Simulation summary

Calculations on Ge8SiC [Imm2] (-3.6% biaxial strain in the (001) plane) with r2SCAN yield a mean atomic volume of 19 Å^3/atom. Calculations on BiAlS<sub>2</sub> [C2/c, No. 15] with PBEsol yield a mean atomic volume of 22 Å^3/atom. With PET-OMAD-S (machine-learned potential), we obtain for marcasite FeS2 [Pnnm] (at 4 GPa) a mean atomic volume of 13 Å^3/atom. In experiments on FeS2 (Pnnm) at ambient pressure, the volume is 13.61 Å³/atom (diffraction). With LDA, we obtain for AuTa [P4/nmm, No. 129] a mean atomic volume of 17 Å^3/atom.